Computed values

crystal  symmetry  case  functional  remark  result  expt.
trigonal Sn2Cd4SeTe5  P3m1  -  TASK  doubtful  DOS near EF (about ±0.4 eV) 0.132 states/eV per atom  -
hexagonal RbBaSb  P6_3/mmc  -  PBEsol  -  formation enthalpy -0.80 eV/atom  -
cubic CsAu  Fm-3m  -  LDA  -  V/N 41.2 Å³ per atom  CsAu (Pm-3m): volume = 38.60 Å³/atom (293 K, diffraction)
orthorhombic CuGeO3  Pmma  -  r²SCAN  not the ground state; doubtful: it includes the strain energy of another functional's geometry  formation enthalpy -1.36 eV/atom  -
tetragonal CdAu2Al  P4/mmm  -  HSE06  -  wavenumber of the lowest-lying optical phonon at the Brillouin zone centre (negative if imaginary) 48.84 1/cm  -
Au4O3  I41/amd  -  HSE06  -  formation enthalpy 0.27 eV/atom  -
tetragonal BaMg2In2  I4/mmm  at the lattice parameters of BaMg2Au2  LDA  -  DOS near EF (about ±0.2 eV) 0.618 states/eV per atom  -
orthorhombic CrB  -  shear strain of +3.6% between the [100] and [010] directions  r²SCAN  -  mean nearest-neighbour distance 1.953 Å; distance from chromium to the closest atom in its first coordination shell 2.135 Å; maximum distance from Cr to its first-shell neighbors 2.259 Å  -
wurtzite CdSe  P6_3mc  [11-20] axis strained uniaxially by +0.75%  LDA  -  V/N 27.6 Å³ per atom  unstrained CdSe (P63mc): volume = 28.05 Å³/atom (diffraction)
Ti3Pt3Ge2Sn  I-4m2  -  r²SCAN  doubtful  electron band mass 0.62 m₀  -
rhombohedral Bi2Te3  R-3m  [1-100] axis strained uniaxially by -2.4%  r²SCAN+D3(BJ)  -  V/N 34.7 Å³ per atom  unstrained Bi2Te3 (R-3m): volume = 33.95 Å³/atom (diffraction)
Nb3V2Cr  Cmmm  +3.6% biaxial strain in the (001) plane  rMS-RPBEl  doubtful: it relaxed to a cell whose proportions differ from the given one's by over 8%  V/N 15.9 Å³ per atom  -